Calculated properties

Ca/O co-substituted B1-AlN (Ca on 4.17% of cation sites, O on 4.17% of anion sites), zero stress, one Al46Ca2N46O2 special quasirandom structure (SQS) by r2SCAN+rVV10 (remark: not checked against measurements) => unit-cell edge length a 4.073 angstrom
Lu-substituted Al0.83Sc0.17N in the layered hexagonal phase, kept flat, with Lu at 4.17% cation-site occupancy, zero stress, one Al38Sc8Lu2N48 special quasirandom structure (SQS) by r2SCAN (remark: not checked against measurements) => unit-cell edge length a 3.387 angstrom, c-axis lattice constant 4.266 angstrom
GaN in the wurtzite structure, (0001) film, biaxial in-plane strain of -2% by LDA (remark: not checked against measurements) => unit-cell edge length a 3.090 angstrom, c-axis lattice constant 5.192 angstrom
wurtzite ZnO containing 66.7 at.% magnesium relative to total cations, (0001) film, -1% biaxial strain, one Mg32Zn16O48 SQS by r2SCAN+rVV10 (remark: not checked against measurements) => unit-cell edge length a 3.225 angstrom, c-axis lattice constant 5.163 angstrom
the 180° domain wall on (010) in polar orthorhombic (Pca21) Hf0.857La0.071Ta0.071O2, with the tetragonal pattern reversed and the polar layers in register, which is locally Pbca, one random arrangement of 168 sites by r2SCAN+rVV10 => single-domain lattice parameter a 5.257 angstrom, lattice constant b (of a single domain) 5.063 Å, c-axis length of the single-domain crystal 5.082 angstrom
In-substituted AlN in the layered hexagonal phase, kept flat, with In at 16.7% cation-site occupancy, epitaxially strained to the (0001) plane of the wurtzite phase at +3% biaxial strain, single Al40In8N48 SQS by PBEsol (remark: not checked against measurements) => unit-cell edge length a 3.274 angstrom, c-axis lattice constant 4.472 angstrom
Mg-doped polar orthorhombic ZrO2 (Pca2₁) with Mg on 6.25% of cation sites and charge-compensating vacancies on 3.12% of O sites, (001) film, +2% biaxial strain, one Zr30Mg2O62 SQS by r2SCAN (remark: not checked against measurements; the polar phase is strongly distorted) => unit-cell edge length a 5.362 angstrom, lattice parameter b 5.179 angstrom, c-axis lattice constant 5.056 angstrom
wurtzite AlN containing 8.33 at.% dysprosium relative to total cations, zero stress, one Al44Dy4N48 special quasirandom structure (SQS) by PBEsol (remark: not checked against measurements) => unit-cell edge length a 3.174 angstrom, c-axis lattice constant 5.031 angstrom
antiperovskite TlY3C by r2SCAN => lattice parameter along the a axis 4.910 angstrom
Ca-Hf co-doped wurtzite AlN with 16.7% Ca and 16.7% Hf on the cation sites, zero stress, one Al32Ca8Hf8N48 special quasirandom structure (SQS) by LDA (remark: not checked against measurements) => unit-cell edge length a 3.277 angstrom, c-axis lattice constant 5.084 angstrom
CrB-type nickel monoboride by PBEsol => lattice parameter along the a axis 2.892 angstrom, b 7.304 angstrom, c lattice constant 2.9688 angstrom; vs experiment: a = 2.925, b = 7.396, c = 2.966 Å (diffraction, on the paper's own axes)
zinc blende GaN co-doped with 12.5% Ca and 12.5% Hf on the cation sites, zero stress, one Ga36Ca6Hf6N48 special quasirandom structure (SQS) by r2SCAN (remark: not checked against measurements) => unit-cell edge length a 4.646 angstrom
RhNb in #10 by r2SCAN (remark: the lattice has imaginary phonons at 295 K in one or more functionals) => lattice parameter along the a axis 4.867 angstrom, b 2.8379 angstrom, c lattice constant 7.0245 angstrom
AgZr2 in #139 by PBEsol => lattice parameter along the a axis 3.205 angstrom, c lattice constant 12.007 angstrom; vs experiment: a = 3.253 Å (C11b)
Ni2Ta3Si in #227 by r2SCAN => lattice parameter along the a axis 11.114 angstrom
polar orthorhombic (Pca21) Hf0.5Zr0.5O2 with uncompensated vacancies on 4.69% of the O sites, stress-free, one quasi-random Hf16Zr16O61 cell by r2SCAN (remark: not checked against measurements) => unit-cell edge length a 5.260 angstrom, lattice parameter b 5.053 angstrom, c-axis lattice constant 5.050 angstrom